First-principles data

Task: estimate the HSE result for Al₄Ge₃O₁₂ (C2/m).
Answer: calculated band gap 4.84 eV

Q: What does HSE give for Zn3GeO2N2 (Pmc21)?
A: The magnetic moment is 0.00 μB per atom.

Task: estimate the r²SCAN result for Ta₃Si (P4₂/n).
Answer: magnetic moment 0.00 μB per atom

Q: What does r2SCAN+rVV10 give for the (11-23) Ca₃V₂O₈ surface (R-3m)?
A: The surface energy is 0.82 J/m².

Task: estimate the r²SCAN result for the (01-1) NaZnAl₁₃Te₂₀ surface (P1).
Answer: surface energy 0.20 J/m²

Q: What does PBEsol against the same mixture give for MoRe2B (Cmcm) (compare: mixture)?
A: The energy in PBEsol above the mixture of its competing phases is -15 meV per atom.

Q: What does GGA-PBEsol give for KCo₂Al₉ (P6/mmm)?
A: The magnetic moment is 0.00 μB per atom.

Task: estimate the r²SCAN result for CoHf₂₉N₄₀ (C2/m).
Answer: formation energy -1.76 eV per atom

Task: estimate the r²SCAN result for Hf₃NbO (Pm-3m).
Answer: magnetic moment 0.00 μB per atom

Q: What does r²SCAN give for KSr₂CuO₃ (Pmma)?
A: The formation energy is -2.14 eV per atom.

Task: estimate the r²SCAN result for Bi2Zr5O13 (P-1).
Answer: volume 12.5 Å³ per atom

Task: estimate the r²SCAN result for Th₃SbN₃ (P4₂/mnm).
Answer: magnetic moment 0.00 μB per atom

Q: What does r2SCAN+U+rVV10 give for wolframite-type NiMoO₄ (P2/c)?
A: The density is 5.75 g/cm³ and the energy above competing phases is -77 meV/atom.

Q: What does r²SCAN give for the (11-23) GaAl₂GeSiAs₃ surface (R3m) (remark: may be polar)?
A: The surface energy is 0.96 J/m².

Task: estimate the r²SCAN result for Rh₈Sn₃₂H (P2) (ISPIN = 1).
Answer: density 8.20 g/cm³, cohesive energy 3.85 eV/atom and states at Fermi level 0.332 per eV per atom

Task: estimate the a hybrid's calculation of manganese's light (HSE06 ΔSCF on r2SCAN+U's structure, scaled to measurement) result for Zn5SbO7F (Pmn21).
Answer: energy of Mn²⁺'s emission 2.43 eV

Q: What does r2SCAN+rVV10 give for β-GaTe?
A: The density is 5.38 g/cm³, the energy above competing phases is -83 meV/atom and the cohesive energy is 3.18 eV/atom.
As measured, GaTe (monoclinic, C2/m) has a density of 5.44 g/cm³.

Q: What does r²SCAN give for the (0001) Hf₁₁N₁₂ surface (R-3m) (remark: on (0001), O nearest to Hf, H to N)?
A: The barrier to splitting adsorbed H2O in r2SCAN is 0.12 eV and the transition-state energy for splitting H2O in r2SCAN is -0.25 eV.

Q: What does r²SCAN give for AgCr2As2S4 (R-3m)?
A: The density is 4.62 g/cm³, the energy above competing phases is 43 meV/atom, the cohesive energy is 3.64 eV/atom and the states at Fermi level is 0.29 per eV per atom.

Task: estimate the HSE result for La₁₂W₄O₂₅Cl₁₀ (P1).
Answer: calculated band gap 3.80 eV

Q: What does r²SCAN give for PbAs₄O₁₂ (R-3)?
A: The formation energy is -1.17 eV per atom.

Task: estimate the HSE result for RbVN₂ (Pbca).
Answer: calculated band gap 1.47 eV

Q: What does r2SCAN+rVV10 give for LiW₄Si₉P₁₅ (P-3m1) (ISPIN = 1)?
A: The volume is 18.6 Å³ per atom.

Task: estimate the r²SCAN result for Mg₂Cr₈Ir₄Pd₉Ag (Pm).
Answer: density 10.92 g/cm³, energy above competing phases 29 meV/atom, cohesive energy 4.41 eV/atom and states at Fermi level 0.57 per eV per atom

Q: What does r2SCAN+U give for AlCrSbO₆ (P4₂nm)?
A: The magnetic moment is 0.00 μB per atom.

Task: estimate the HSE result for Cu2MgRe2Cl12 (P2).
Answer: calculated band gap 1.18 eV

Task: estimate the r²SCAN result for Lu₂Tc₃Ge (P6₃/mmc).
Answer: bulk modulus 165 GPa

Task: estimate the r2SCAN (on a learned potential's structures, which DFT didn't relax again where its forces were small, with any size correction from that potential's own relaxations) result for RaSnO3 (P63/mmc) (ion: Cu, by: interstitial, directions: 1).
Answer: migration barrier for interstitial Cu along the easiest path 3.34 eV

Task: estimate the r²SCAN result for CaYGaGeO₆ (Pm).
Answer: electronic permittivity by r2SCAN 4.08

Q: What does r²SCAN give for Hf₂Zn₂N (P-1)?
A: The density is 10.85 g/cm³, the cohesive energy is 4.88 eV/atom and the states at Fermi level is 0.272 per eV per atom.

Q: What does r2SCANh give for Sr7Ag7CuCd(AsO4)8 (Cm)?
A: The magnetic moment is 0.00 μB per atom.

Q: What does a hydrogen-like model (on r2SCAN+rVV10's band mass) give for the Hᵢ defect in BiIn₂O₃F₃ (P2₁/c) (remark: a hydrogen-like estimate)?
A: The interstitial hydrogen's donor level below the conduction-band bottom, by DD-RSH-CAM is 0.02 eV and the defect's deepest level by DD-RSH-CAM, from the nearer band edge is 0.02 eV.